Calculated properties

tetragonal strontium copper oxide Sr2CuO4(001) (I4/mmm, No. 139), d_slab = 6.0 Å by MACE-MPA-0 (machine-learned potential) -> surface energy σ 0.52 J m-2
monoclinic CdBiS2Br (C2/m, No. 12), neutral S-site vacancy (V_S) (4-fold site), calculated in a cell of 30 atoms by PBE0@PBE -> calculated widest gap in the density of states around EF 2.184 eV, calculated electronic gap between occupied and empty levels 2.184 eV
orthorhombic IrSi(001), d_slab = 6.3 Å by DFT (PBEsol) -> workfunction 4.95 eV; vs measured: IrSi (Pnma): work function 5.08 eV (photoemission in UHV)
tetragonal intermetallic Ag6InSn (P4/mmm, No. 123), substitutional As on the Sn site (As_Sn), (001)-oriented, in-plane biaxial strain of +3%, 1 of 4 sites doped by DFT (LDA) -> energy of substitution 0.41 eV
Zn5S3Se2 (R3m), (11-20) surface, 5.7 Å film by DFT (LDA) -> nearest-neighbor distance averaged over all atoms 2.279 Å, slab thickness between the outermost nuclei 4.327 Å, closest atom–atom distance 2.217 Å
alpha-PbO2-type GeO2 by DFT (LDA) (remark: doubtful: it includes the strain energy of another functional's geometry) -> formation enthalpy -1.95 eV/atom; vs measured: GeO2 (phase not stated): formation enthalpy -580 kJ/mol, or -2.004 eV/atom (298 K)
rhombohedral silver indium telluride AgInTe2 (R-3m, No. 166), substitutional Zn on the In site (Zn_In), 1 of 7 replaced by DFT (PBEsol) -> DOS within ~0.4 eV of EF 0.482 states/eV per atom
orthorhombic PtSi(100), d_slab = 13.9 Å by DFT (LDA) (remark: doubtful: it includes the strain energy of another functional's geometry) -> surface energy σ 1.83 J m-2
LaTaO4 (Cmc21), (010) surface, 15.0 Å film by DFT (PBE) -> surface energy σ 0.66 J m-2
rutile-type IrO2, substitutional N on the O site (N_O), 1 of 16 replaced by DFT (PBEsol) -> unit-cell edge length a 4.488 Å, lattice parameter c 3.162 Å, ⟨d⟩ from the doped site to its 3 NNs 1.923 Å, relative change in volume per atom 0.027 %
tetragonal hafnium zirconium titanium oxide Hf2ZrTiO8 (I-4, No. 82), substitutional Si on the Ti site (Si_Ti), 1 of 4 replaced by DFT (PBE) -> unit-cell edge length a 5.032 Å, lattice parameter c 10.48 Å, ⟨d⟩ from the doped site to its 4 NNs 1.689 Å, relative change in volume per atom -0.716 %
zinc-blende InSb(110) (F-43m, No. 216), d_slab = 4.7 Å by revPBE -> calculated Eg^dir 1.381 eV; vs measured: bulk InSb (sphalerite, F-43m): band gap 0.18 eV (at Γ)
Ba2ZrRuO6 (P4/mmm), Ca substituting for Ba, 1 in 8 by DFT (r2SCAN) -> unit-cell edge length a 4.103 Å, lattice parameter c 8.203 Å, relative change in volume per atom -0.769 %
rhombohedral scandium gallium oxide ScGaO3 (R3c, No. 161) by DFT (PBEsol) -> V/N 10.6 A^3/atom
hexagonal intermetallic CoCu(11-20) (P-6m2, No. 187), d_slab = 8.6 Å by DFT (PBE) -> workfunction 3.90 eV
orthorhombic intermetallic Fe3Co(010) (Immm, No. 71), d_slab = 5.9 Å by PET-OMat-S (machine-learned potential) -> surface energy σ 2.45 J m-2